Computed values

PBEsol predicts that Y3ZnAl3Si2 (P-62m) has an atomic volume of 19.1 A^3/atom. r2SCAN gives HfZr2SiO8 (I-42m, No. 121) an atomic volume of 10.7 A^3/atom. SCAN predicts that GeSi2 (I-4m2) (-2% biaxial strain in the (001) plane) has an atomic volume of 20.3 A^3/atom. PET-MAD-S 1.6 (machine-learned potential) predicts that InGaAlSb3 (Cc, No. 9) has an atomic volume of 31.0 A^3/atom. HSE06 predicts that La2NiCu3 (Pmm2, No. 25) has an atomic volume of 20.6 A^3/atom. PET-MAD-S 1.6 (machine-learned potential) predicts that PdZr2 (I4/mcm, No. 140) has an atomic volume of 20.3 A^3/atom. In experiments on PdZr2 (I4/mmm), the volume is 19.87 Å³/atom (diffraction). PBEsol gives NaScTe2 (P-3m1, No. 164) an atomic volume of 28.2 A^3/atom. PET-OMAD-S (machine-learned potential) gives nickel monotelluride (Cmcm, No. 63) an atomic volume of 18.8 A^3/atom. In the lab, NiTe (P63/mmc) shows a volume of 18.15 Å³/atom (diffraction). PBEsol predicts that bismuth oxytelluride (I4/mmm, No. 139) has an atomic volume of 19.9 A^3/atom. PET-OMat-S+D3(BJ) (machine-learned potential) gives AgGeP (R3m, No. 160) an atomic volume of 21.7 A^3/atom. vdW-DF-cx predicts that CaMgIn2 (Fm-3m, No. 225) has an atomic volume of 25.4 A^3/atom. AM05 predicts that PtAu2Zn (P4/mmm, No. 123) has an atomic volume of 15.5 A^3/atom. PET-OMat-S (machine-learned potential) predicts that SrGaB2O6 (R-3, No. 148) ((0001) plane strained biaxially by +0.5%) has an atomic volume of 11.8 A^3/atom. r²SCAN+rVV10 gives PdNi2InSb (P3m1, No. 156) (at 10 GPa) an atomic volume of 15.2 A^3/atom. PBEsol gives caesium nitrate (Pmmn, No. 59) an atomic volume of 17.3 A^3/atom. Experimentally, CsNO3 (P31) has a volume of 18.00 Å³/atom (diffraction). PBEsol gives IrPb (P6_3/mmc, No. 194) an atomic volume of 20.7 A^3/atom. In experiments on it, the volume is 19.21 Å³/atom (diffraction). Stillinger-Weber (force field) gives HgZnTe2 (I-42d) (at 3 GPa) an atomic volume of 29.2 A^3/atom. PET-OMat-S (machine-learned potential) gives HfThCl8 (I-4m2) an atomic volume of 25.9 A^3/atom. PBEsol gives SnGe (C2/m) an atomic volume of 28.5 A^3/atom. r²SCAN+D3(BJ) gives HfVCN (Pmn2_1, No. 31) an atomic volume of 10.7 A^3/atom. HISS predicts that Sc2V2O7 (C2/m, No. 12) has an atomic volume of 12.6 A^3/atom. PET-OMat-S (machine-learned potential) gives AuBiS2 (R-3m) an atomic volume of 29.6 A^3/atom. r2SCAN predicts that Si7C (Amm2, No. 38) ((010) plane strained biaxially by -3%) has an atomic volume of 16.7 A^3/atom. PET-OMAD-S (machine-learned potential) gives YPt2Zn (I4/mmm) an atomic volume of 17.0 A^3/atom. LDA predicts that W2ZnSi3 (P4mm, No. 99) has an atomic volume of 13.6 A^3/atom. PET-MAD-S 1.6 (machine-learned potential) gives Al3GaTe4 (Pm-3m, No. 221) an atomic volume of 24.6 A^3/atom. PBEsol gives AuGaO2 (R-3m) (at 20 GPa) an atomic volume of 10.9 A^3/atom. r2SCAN predicts that MgZrPdZn (F-43m, No. 216) has an atomic volume of 17.3 A^3/atom. rev-vdW-DF2 predicts that ScNb2Ru3 (P4/mmm, No. 123) has an atomic volume of 15.9 A^3/atom. PET-OMat-S (machine-learned potential) predicts that MgCdHg3Te5 (R3m, No. 160) has an atomic volume of 36.4 A^3/atom. LDA gives MgCd3SeTe3 (P3m1, No. 156) an atomic volume of 31.9 A^3/atom. SevenNet-0 (machine-learned potential) predicts that Mg2Sc3TiC2Sn2 (Fmmm, No. 69) has an atomic volume of 17.6 A^3/atom.